DFT results

hexagonal GdCl3 (P63/m), (0001) surface, 8.1 Å film; DFT-PBE; EA: 5.50 eV
NbC (F-43m), (110) surface, 10.2 Å film; DFT-PBEsol; E_vac − EF: 3.90 eV; vs experiment: NbC (Fm-3m): work function 3.8 eV
hexagonal BP (P-6m2); DFT-r2SCAN; theoretical bandgap: 0.82 eV; vs experiment: BP (zinc blende, F-43m): band gap 2.0 eV
orthorhombic Fe4Ni (Fmmm), (010) surface, 7.8 Å film; PET-OMat-S (machine-learned potential); surface energy: 2.38 J/m2
TiO2(B) (C2/m), (001) surface, 12.5 Å film; Buckingham (force field); surface energy: 1.04 J/m2; vs experiment: TiO2 (rutile, P42/mnm): mean surface energy 2.2 J/m² (calorimetry)
SnSi3C4 (P3m1), N substituting for C (site 1 of 4), under -1.5% of biaxial strain in the (0001) plane (on the ordered crystal's own axes), 1 in 16; DFT-PBEsol; substitution energy: -0.20 eV
AlN (Fm-3m), (110) surface, 21.5 Å film; DFT-PBE (remark: doubtful: it includes the strain energy of another functional's geometry); surface energy: 3.17 J/m2
orthorhombic VGeSn (Fdd2), (010) surface, 4.5 Å film; DFT-PBE; density of states within about 0.2 eV of the Fermi energy: 0.780 states/eV per atom; largest atomic spin magnetic moment: 0.003 μB
cubic Bi3GaBr3 (Pm-3m); PET-OMAD-S (machine-learned potential); volume per atom: 31.2 Å³ per atom
zinc-blende MgSe, indium replacing magnesium, 1 in 27; DFT-PBEsol; substitution energy: 2.40 eV
rhombohedral VMn3O8 (R-3m); PBE+D3(BJ); volume per atom: 10.9 Å³ per atom
orthorhombic In2GaP3 (Imm2), (100) surface, 6.0 Å film; PBE+D3(BJ); EA: 4.57 eV
hexagonal TaGe2 (P6222), (0001) surface, 6.8 Å film; optB88-vdW (remark: doubtful: it includes the strain energy of another functional's geometry); surface energy: 1.79 J/m2
monoclinic NbS2Cl2 (C2/m); PET-MAD-S 1.6+D3(BJ) (machine-learned potential); volume per atom: 21.5 Å³ per atom; vs experiment: volume 21.75 Å³/atom (diffraction)
orthorhombic Ba2ScTaO6 (Amm2); r2SCANh; theoretical width of the largest electronic gap close to EF: 2.765 eV; theoretical energy separation between the highest filled and lowest empty states: 2.765 eV; vs experiment: Ba2ScTaO6 (Fm-3m): band gap 4.66 eV (powder, diffuse reflectance)
orthorhombic Ga3NAs2 (Imm2), (100) surface, 5.7 Å film; DFT-r2SCAN; EA: 4.38 eV
hexagonal Ta2NbN3 (P-62m), (10-10) surface, 4.5 Å film; DFT-PBE (remark: doubtful: it includes the strain energy of another functional's geometry); surface energy: 3.39 J/m2
tetragonal YLuN2 (P4/mmm); DFT (LDA); volume per atom: 13.3 Å³ per atom
tetragonal Hf4Sn2SiGeO16 (P-4m2); DFT-PBE; CBM effective mass: 0.50 m_e
rhombohedral Ge4Te3Se (R3m); GW (G0W0@PBE) (remark: doubtful: the gap is so narrow that the bands may be crossed or inverted); theoretical bandgap: 0.11 eV
cubic PbNbO3 (Pm-3m); DFT-r2SCAN; isotropic Poisson ratio (VRH): 0.400; longitudinal sound velocity vl (polycrystalline): 5.383 km/s; transverse wave speed cT in a polycrystalline solid: 2.195 km/s; Debye temperature from elastic constants: 311.7 K
FePtGa2 (P4/mmm), (110) surface, 6.3 Å film; SevenNet-0 (machine-learned potential); surface energy: 0.95 J/m2
TiNbInC (P-6m2), N substituting for C, 1 in 8; DFT-r2SCAN; density of states within about 0.4 eV of the Fermi energy: 0.382 states/eV per atom
trigonal NbSiC2 (P3m1), nitrogen replacing carbon (next to 4 Si), 1 in 16; DFT-PBE; density of states within about 0.4 eV of the Fermi energy: 0.324 states/eV per atom